{"formula": "Ga2ZnTe4", "sg": "I-42m", "case": "(1 0 1) surface plane", "xc": "r²SCAN", "surface energy [J/m²]": 0.39}
{"formula": "PdB5P7O26", "sg": "P2", "case": "temperature: 300", "xc": "HSE", "lattice thermal conductivity in its best direction at 300 K by the Boltzmann equation in HSE06 [W/(m K)]": 16.30, "mean lattice thermal conductivity with one isotope of each element at 300 K by the Boltzmann equation in HSE06 [W/(m K)]": 12.03, "share of the heat-carrying phonons' scattering that is by four-phonon collisions at 300 K by the Boltzmann equation in HSE06 [%]": 14.6, "free path beyond which half of the heat is carried at 300 K by the Boltzmann equation in HSE06 [nm]": 23.9, "lattice thermal conductivity along a at 300 K by the Boltzmann equation in HSE06 [W/(m K)]": 16.30, "lattice thermal conductivity along b at 300 K by the Boltzmann equation in HSE06 [W/(m K)]": 4.40}
{"formula": "Ga2BeO4", "sg": "I-42d", "xc": "r²SCAN", "density [g/cm³]": 5.02, "energy above competing phases [meV/atom]": 43, "cohesive energy [eV/atom]": 5.28}
{"formula": "AlLaN2", "sg": "P212121", "xc": "GGA-PBEsol", "formation energy [eV per atom]": -1.36}
{"formula": "BaSb2O6", "sg": "P-31m", "case": "(0001) surface plane", "xc": "r²SCAN", "surface energy [J/m²]": 0.84}
{"formula": "HAsTeO5", "sg": "P21/c", "xc": "HSE06+D3", "volume [Å³ per atom]": 12.6}
{"formula": "AlSi4C4N", "sg": "Pmc21", "xc": "MPB, on r2SCAN with the gap of HSE06", "shortest wavelength at which a waveguide's dispersion is anomalous [nm]": 502}
{"formula": "GeSiB6", "sg": "Imma", "xc": "HSE", "calculated least direct gap [eV]": 2.40, "calculated band gap with spin-orbit coupling [eV]": 2.26, "density [g/cm³]": 3.33, "energy above competing phases [meV/atom]": -1}
{"formula": "WAlO4", "sg": "C2/m", "xc": "HSE", "volume [Å³ per atom]": 9.8, "measured": "volume 9.78 Å³/atom (diffraction)"}
{"formula": "α-AlF3", "sg": "R-3c", "xc": "r²SCAN", "formation energy [eV per atom]": -3.89, "measured": "formation enthalpy -1488 kJ/mol (298 K)"}
{"formula": "Ir4Ge5Te3", "sg": "P1", "case": "(0 1 0) surface plane", "xc": "r2SCAN+rVV10", "surface energy [J/m²]": 1.33}
{"formula": "MgSn6O12", "sg": "R-3", "xc": "r²SCAN", "shear modulus [GPa]": 47, "Young's modulus [GPa]": 124}
{"formula": "Hf2ZrN4", "sg": "Cmcm", "xc": "perturbation theory (r2SCAN)", "electronic permittivity, as AMSET was given it": 10.7}
{"formula": "Ba2SrOs3Ir3B6", "sg": "F222", "xc": "r²SCAN", "calculated band gap [eV]": 0.00}
{"formula": "sulvanite-type NbCu3Te4", "xc": "HSE", "magnetic moment [μB per atom]": 0.00}
{"formula": "Ac4AsS3", "sg": "I4/mmm", "xc": "r2SCAN, for the best-conducting or the mean polarisation", "energy of the lowest plasmon for the best-conducting or the mean polarisation [eV]": 2.08}